AuGaTe2 (space group I-42d), +1.2% uniaxial strain along [110] by HSE06 -> cell volume per atom 30.2 Å^3/atom
Pd4InGaAl4 (space group C2/m), at 3 GPa by MACE-MPA-0 (machine-learned potential) -> cell volume per atom 16.7 Å^3/atom
CdZn2S2Se (space group I-4m2) by PBEsol -> cell volume per atom 22.0 Å^3/atom
BaAlGaO4 (space group P1) by vdW-DF3-opt2 -> cell volume per atom 15.5 Å^3/atom
CaAg2Ge2 (space group I4/mmm) by TM -> cell volume per atom 19.8 Å^3/atom [observed: volume = 20.49 Å³/atom (diffraction)]
NbW2 (space group C2/m) by r²SCAN -> cell volume per atom 16.5 Å^3/atom
BaZn2GaSn (space group Fmm2) by PET-OMat-S (machine-learned potential) -> cell volume per atom 24.7 Å^3/atom
trizirconium tetranitride (Zr3N4) (space group Pnma) by Hartree-Fock+SOC -> cell volume per atom 12.8 Å^3/atom [observed: Zr3N4 (I-43d): volume = 10.94 Å³/atom (diffraction)]
Cu2SbPS8 (space group C2) by HSE06+D3(BJ) -> cell volume per atom 23.3 Å^3/atom
Ta2NiIrPt2Zn2 (space group C222), ε_biax = +0.8% in the (001) plane by r²SCAN -> cell volume per atom 14.8 Å^3/atom
Sc3VO4Cl4 (space group Fmm2) by r²SCAN+D3(BJ) -> cell volume per atom 17.9 Å^3/atom
Al2PSbO8 (space group Cmmm) by r²SCAN+D3(BJ) -> cell volume per atom 9.0 Å^3/atom